Computed values

| Formula | Symmetry | System | Method | Remark | Result | observed |
|---|---|---|---|---|---|---|
| Sc6O | P-31m | under 1.5 GPa pressure | SCAN+rVV10 | - | density of states within about 0.2 eV of the Fermi level 1.402 states/eV per atom | - |
| scheelite-type CaMoO4 | I41/a | +1.5% uniaxial strain along [110] | LDA | - | theoretical smallest direct gap 3.442 eV | unstrained CaMoO4 (I41/a): band gap = 4.76 eV (single crystal, optical absorption edge) |
| ZrNi2Sn | Fm-3m | - | PBEsol | - | resistivity at 300 K 57.9 μΩ cm | - |
| InAl3P2Sb2 | P-4m2 | on the lattice of InGa3P2Sb2 | HSE06 | - | theoretical smallest direct gap 1.735 eV | - |
| FeRh2Sb | I4/mmm | - | SevenNet-l3i5 (machine-learned potential) | - | formation energy -0.26 eV per atom | - |
| Ir | - | uniaxial strain ε = -0.75% along [111] | r²SCAN+D3(BJ) | - | volume 14.0 Å³ per atom | unstrained Ir (Fm-3m): volume = 14.15 Å³/atom (diffraction) |
| CaGaAsO | P6_3mc | keeping the CaAlAsO lattice | PBEsol | doubtful: two programs disagree under PBEsol | mean electronic relative permittivity 7.977; long-wavelength refractive index (mean over directions) 2.824; birefringence (extraordinary less ordinary index) -0.667 | - |
| Al2SSe2 | Cm | - | r2SCAN | - | volume 24.1 Å³ per atom | - |
| K2CaH3F | Immm | +0.5% equibiaxial strain in (001) | HSE06 | without LO-TO splitting | highest zone-center phonon frequency 1225 cm⁻¹ | - |
| Sr3ZnCuO5 | Imm2 | - | r²SCAN-L | - | density of states within about 0.4 eV of the Fermi level 0.076 states/eV per atom | - |
| Au3Ag2Sn | R32 | on the lattice of Au3In2Sn | HSE06 | - | theoretical band gap 0.00 eV | - |
| CoCu8 | I4/mmm | on the lattice of CoNi8 | r2SCAN | - | net magnetic moment 0.19 μB per atom | - |
| Au2AgIn | P4/mmm | - | HSE12s | - | volume 18.9 Å³ per atom | - |
| HfNbCu | P4/nmm | - | r2SCAN | - | elastic constant C33 236.1 GPa; elastic constant C44 57.06 GPa; Poisson's ratio (Hill average) 0.322; longitudinal speed of sound in a polycrystal 4.546 km/s; transverse speed of sound in a polycrystal 2.330 km/s; elastic Debye temperature 301.4 K | - |
| Ti4RuAg | P4/mmm | - | r2SCAN | - | resistivity times mean free path, ρλ (along c) 37.33 10⁻¹⁶ Ω m² | - |
| TiPdNiGa | F-43m | - | PBEsol | - | volume 13.6 Å³ per atom | - |